Formula  Space group  System  Functional  Remark  Calculated electronic band gap [eV]  experiment
B3 AlAs(110) surface  -  d_slab = 6.1 Å  PW91  -  0.36  bulk AlAs (F-43m): band gap 2.16 eV (approximate)
SnCO₄(100) surface  I-4  d_slab = 9.7 Å  HSE06@PBE  -  3.74  -
InGa₂SbAs₂(11-20) surface  P3m1  d_slab = 6.4 Å  DFT-HSE06  -  0.87  -
FeAlF₅(100) surface  Immm  d_slab = 7.2 Å  DFT-PBE  doubtful: the gap is so narrow that the bands may be crossed or inverted  0.11  -
WMoS₂Te₂  Cm  atomically thin sheet, 1L  DFT (LDA)  -  1.27  -
RbTlSnF₆(11-20) surface  P3m1  d_slab = 9.3 Å  DFT-HSE06  -  6.19  -
GeC7  P-43m  -  TPSS  -  2.39  -
zincblende ZnSe(110) surface  F-43m  d_slab = 10.0 Å  DFT-HSE06  -  2.94  bulk ZnSe (cubic, F-43m): band gap 2.8 eV
rocksalt TiN(110) surface  Fm-3m  d_slab = 8.9 Å  DFT-r2SCAN  -  0.00  bulk TiN (rock-salt (B1), Fm-3m): band gap 0 eV (a metal, no gap)
SnSiGe₂  Pmm2  -  DFT-PBE  -  0.00  -
cinnabar-type HgSe  P3121  -  HSE06@PBE  -  1.61  HgSe (F-43m): band gap 0.0 eV (zero-gap material)
WMo2S6  Cm  sheet, 2 layers  HSE06@PBE  -  1.82  -
W₃MoS₆Se₂  Cm  atomically thin sheet, number of layers: 2  HSE03  -  1.55  -
HfZrO4  I41/a  (110) surface, 5.4 Å film  DFT-PBE  -  2.87  -
Ti₄C₃N  R-3m  -  BLYP  -  0.00  -
Ti₂CN(10-10) surface  R-3m  d_slab = 4.3 Å  DFT-PBE  -  0.00  -
HfSnGeSiO8  Pmmm  -  DFT-PBE  -  1.48  -
In₃GaTe₄  I422  -  mBJ  -  0.20  -
In₂AsSb(11-20) surface  P3m1  d_slab = 9.0 Å  DFT-HSE06  -  1.43  InAs0.50Sb0.50 (alloy, zinc blende, F-43m): band gap 0.11 eV (film, 5 K, magneto-infrared transmission)
CuSe  P6₃/mmc  -  DFT (LDA)  -  0.00  -
VAu₄(110) surface  I4/m  d_slab = 13.8 Å  DFT-PBEsol  -  0.00  -
Mg₂Ge₃O₈  C2/m  -  DFT-r2SCAN  -  4.09  -
delafossite PtCoO₂(11-20) surface  -  d_slab = 8.4 Å  LDA+U  -  0.00  bulk PtCoO2 (delafossite 3R, R-3m): band gap 0 eV (metallic, no gap)
AuIn4  Ccce  (110) surface, 5.6 Å film  DFT-PBEsol  -  0.00  -